* AgCu4Sr (space group R3m, rhombohedral): HSE06 volume per atom 18 Å3/atom
* Al2As3Ga4P3 (space group P-4m2, tetragonal): PET-OMat-S (machine-learned potential) Hill-averaged shear modulus GH 43.13 GPa, modulus of elasticity (Hill average) 107.0 GPa, elastic constant C11 133.7 GPa, elastic constant C12 24.08 GPa, elastic constant C13 48.78 GPa, elastic constant C33 108.8 GPa
* Ta3Mn3Ir3Al2Tl (space group Imm2), -2.25% biaxial strain in the (001) plane, other dimensions held: HSE06 computed band gap 0.9 eV
* MgTiF6 (magnesium fluorotitanate) (space group Fm-3m, cubic), in the MgZrF6 lattice: HSE06 computed direct gap Eg,dir 6.617 eV
* Sc3GeSe2 (space group Immm), -3% uniaxial strain along [100]: HSE12 DOS within ~0.2 eV of EF 0.239 states/eV per atom, E_strained − E_unstrained 7.979 meV per atom, applied uniaxial stress (σ > 0 for tension) -4.109 GPa
* PbF2 (plumbous fluoride) (space group P4_2/mnm, tetragonal): RS-DDH computed band gap 6.1 eV [lab value: PbF2 (Fm-3m): band gap = 5.84 eV (298 K, reflectance)]
* BaCdTe2 (space group I-4m2, tetragonal): SevenNet-l3i5 (machine-learned potential) (remark: without LO-TO splitting) maximum zone-center phonon frequency (no LO-TO splitting) 132 1/cm
* Al2NP (space group Pmc21): GGA-PBEsol (remark: without LO-TO splitting) maximum zone-center phonon frequency (no LO-TO splitting) 665 1/cm
* Al4P3Sb (space group P3m1, trigonal): WC formation energy -0.4 eV atom⁻¹
* Ag2HgGeTe4 (space group I-42m): PET-OMat-S+D3(BJ) (machine-learned potential) bulk modulus B0 44 GPa
* CdMgZn2 (space group I-4m2, tetragonal): GGA-PBEsol (remark: without LO-TO splitting) maximum zone-center phonon frequency (no LO-TO splitting) 240 1/cm
* Al3As2B2P3 (space group R3m, rhombohedral), biaxially strained by -1.5% in the (0001) plane: r²SCAN (remark: without LO-TO splitting) maximum zone-center phonon frequency (no LO-TO splitting) 743 1/cm